Calculations on Tl2ZrF6 (space group P-3m1) (+1% biaxial strain in the (0001) plane) with DFT (PBEsol) yield a calculated band gap of 4.84 eV.

With HSE06 hybrid DFT, we obtain for orthorhombic In$_{3}$AsN$_{2}$ (space group #36) a calculated band gap of 0.59 eV.

With PBEsol+U, we obtain for low cristobalite (SiO$_{2}$) a calculated band gap of 5.59 eV. When SiO2 (phase not stated) is measured, the band gap is 9.0 eV (300 K).

Calculations on tetragonal BiTl$_{3}$Se$_{4}$ (space group #139) with HSE06 hybrid DFT yield a calculated band gap of 0.00 eV.

Calculations on orthorhombic Sn$_{3}$CdO$_{4}$ (space group #38) with HSE06+D3(BJ) (remark: doubtful) yield a calculated band gap of 0.60 eV.

Calculations on trigonal Hf$_{2}$As$_{2}$Se (space group #164) with HSE06 hybrid DFT yield a calculated band gap of 0.19 eV.

Calculations on monoclinic ordered GeS$_{0.2}$Se$_{0.2}$Te$_{0.6}$ (space group #8) with r2SCAN-L yield a calculated band gap of 0.59 eV.

Calculations on tetragonal ordered Mg$_{0.25}$Zn$_{0.75}$O (space group #121) (+1% uniaxial strain along [100], other dimensions held) with GW (G₀W₀@HSE06) yield a calculated band gap of 3.76 eV. Experiment gives Mg0.25Zn0.75O (alloy, P63mc) a band gap of 3.83 eV (film, optical absorption).

With r2SCAN+rVV10, we obtain for orthorhombic MoTiTe$_{4}$ (space group #59) a calculated band gap of 0.00 eV.

Calculations on orthorhombic Pd$_{3}$Cu$_{3}$V$_{2}$ (space group #21) with r2SCAN meta-GGA (remark: not the ground state) yield a calculated band gap of 0.00 eV.

Calculations on SnGe2SiO8 (space group C2/m) with HSE06 hybrid DFT yield a calculated band gap of 4.03 eV.

With DFT-LDA, we obtain for tetragonal GaAgMg$_{2}$Te$_{4}$ (space group #121) a calculated band gap of 1.20 eV.